First-principles data

## NaFeAs (P4/nmm), (001)-plane biaxial strain: -1.2%
DFT-PBEsol results
relative change in the (001) interplanar spacing: 1.274 %

## Pb4HgSeTe4 (R3m)
DFT-PBE results
calculated energy gap: 0.58 eV

## WMoS2Se2 (P-6m2), +0.5% biaxial strain in the (0001) plane
PBE+D3(BJ) results
cell volume per atom: 18.7 Å³ per atom

## TiAs (Fm-3m)
DFT-PBE results
N(E) within ~0.2 eV of E_F: 0.791 states/eV per atom
average v_F: 4.319 10⁵ m/s
ΔE (vs. P63/mmc phase): 99.94 meV per atom

## LaBiAl2O6 (P4/mmm)
DFT-PBE results
effective mass of electrons: 0.42 m_0

## Hf2TaS3Te3 (Cm)
rev-vdW-DF2 results
N(E) within ~0.2 eV of E_F: 0.455 states/eV per atom

## ordered In0.125Ga0.5Al0.375N (Cm)
DFT-PBE results
cell volume per atom: 11.8 Å³ per atom

## Mn2Au (I4/mmm)
SevenNet-0 (machine-learned potential) results
remark: not the ground state; doubtful: it relaxed to a cell whose proportions differ from the given one's by over 8%
cell volume per atom: 16.5 Å³ per atom
experiment: volume = 15.76 Å³/atom (diffraction)